DFT results

When Na4TeO5 [P-1] (-3.6% biaxial strain in the (100) plane) is calculated with PBE, the a is 5.823 Å, the unit cell dimension b is 5.606 Å, the length of lattice vector c is 8.322 Å, the ρ is 4.105 g/cc, the mean nearest-neighbour distance is 2.095 Å and the shortest Na–neighbor distance in the first coordination shell is 2.262 Å. In the lab, Na4TeO5 (P-1) shows a = 5.563, b = 5.714, c = 8.462 Å (on the paper's own axes).